First-principles data

Measurements on CuInS2 (I-42d) find a formation enthalpy of -221.7 kJ/mol, or -0.5744 eV/atom. According to MACE-MPA-0+D3(BJ) (machine-learned potential), CuAu-ordered CuInS2 (P-4m2) has a ΔE_f of -0.5 eV/atom. According to WC, CaAlIn (Imma) ((1+1) SL) (remark: doubtful: it includes the strain energy of another functional's geometry) has a ΔE_f of -0.4 eV/atom.